crystal  symmetry  case  functional  remark  result  measured
monoclinic ordered Sr0.5Ca0.5Mg2O3  C2  -  PBEsol  -  V/N 11.5 Å³/atom  -
monoclinic NbSn2Se5S  Cm  -  r²SCAN-L  -  density of states N(E) averaged over approximately EF ± 0.4 eV 0.291 states/eV per atom  -
filled skutterudite ThPt4Ge12  -  -  r²SCAN  -  a 8.627 Å  a = 8.593 Å (powder, 300 K, X-ray diffraction)
(11-20) rhombohedral CoOsF6 surface  R-3  7.8 Å thick  r²SCAN+rVV10  doubtful: the reference from which the result counts may be unsound  specific surface energy 0.97 J m⁻²  -
orthorhombic CsKAgSb  Ama2  -  HSE06  -  electron effective mass 0.24 m₀  -
monoclinic Ta2Nb4As3P3  C2  -  r²SCAN  -  a 4.799 Å; b-axis lattice constant 11.59 Å; unit cell dimension c 7.560 Å  -
tetragonal LiAlSe2  I-42d  V_Al^×, 32-atom supercell  TASK  -  M_tot per cell 1 μB; highest spin moment of any atom 0.345 μB  -
RuCo2PtAl4  -  (11-20) slab, around 8 Å thick, {110} surface in the parent cubic setting, substitutional Ga on the outermost Al sites  r²SCAN  -  work function Φ 4.89 eV  -
(11-20) trigonal BaTa2O6 surface  P-31m  5.3 Å thick  BEEF-vdW  -  ionization potential 6.54 eV  -
trigonal Sn3SeTe2  P-3m1  As_Se, substitution level 1/4  HSE06  doubtful: it includes the strain energy of another functional's geometry  substitution energy E_sub 0.87 eV  -
hexagonal TiNb2Zn6  P6/mmm  Ti_Nb^×, 27-atom supercell  OFR2  -  density of states N(E) averaged over approximately EF ± 0.4 eV 0.626 states/eV per atom  -
(010) orthorhombic TiSn2 surface  Fddd  7.3 Å thick  GAM  doubtful: it includes the strain energy of another functional's geometry  specific surface energy 1.07 J m⁻²  -
tetragonal IrPdZnSn  I-4m2  Zn_Ir^×, 32-atom supercell  r²SCAN  -  density of states N(E) averaged over approximately EF ± 0.4 eV 0.396 states/eV per atom  -
(0001) rhombohedral NiCu2Sn4 surface  R-3m  8.8 Å thick  HSE06  -  density of states N(E) averaged over approximately EF ± 0.2 eV 0.457 states/eV per atom  -
Mg3FeO4  Pm-3m  -  mBEEF  -  net spin moment 0.50 μ_B/atom  -
(110) tetragonal TiNiAl2 surface  P4/mmm  6.0 Å thick  MACE-MPA-0 (machine-learned potential)  -  specific surface energy 1.64 J m⁻²  -